crystal; symmetry; case; theory; remark; result; lab value
trigonal Mg3As2; -; -; GGA-PBEsol; -; E_f -0.6 eV atom⁻¹; Mg3As2 (phase not stated): formation enthalpy = -440 kJ/mol, or -0.91 eV/atom (298 K, Knudsen effusion mass spectrometry)
Ga2TeSe; -; sheet; GGA-PBE; without LO-TO splitting; highest phonon wavenumber at q = 0 (without LO–TO splitting) 284 cm-1; -
fcc Pd; -; -; GGA-PBE; -; "stiffness matrix element C44 69.81 GPa; ν_VRH 0.381; isotropic aggregate V_P 4.407 km s⁻¹; v_t (polycrystal) 1.934 km s⁻¹; Debye temperature (elastic) 262.0 K"; C44 = 71.73 GPa (cubic, single crystal, 300 K), Poisson's ratio = 0.39 (fcc, 298 K, annealed), longitudinal speed of sound = 4372 m/s (polycrystal, 293 K), transverse speed of sound = 1932 m/s (polycrystal, 293 K), Debye temperature = 275 K (from elastic constants, elastic constants extrapolated to 0 K)
In7Sb5As2; R3m; -; GGA-PBE; -; E_f -0.2 eV atom⁻¹; -
LaHgGa; P-6m2; -; GGA-PBE; -; atomic volume 26 Å3/atom; -
3C-SiC; F-43m; under uniaxial strain of +3% in the [110] direction, other dimensions fixed; GGA-PBEsol; -; "mean nearest-neighbour (NN) spacing 1.894 Å; shortest bond length from C to its first coordination sphere 1.894 Å; maximum distance from C to its first-shell neighbors 1.919 Å"; -
FeBC; P63mc; -1% biaxial strain in the (11-20) plane; GGA-PBE; -; lattice strain perpendicular to the (11-20) planes 0.240 %; -
In6AlN5As2; R3m; -; revPBE; -; E_f 0.1 eV atom⁻¹; -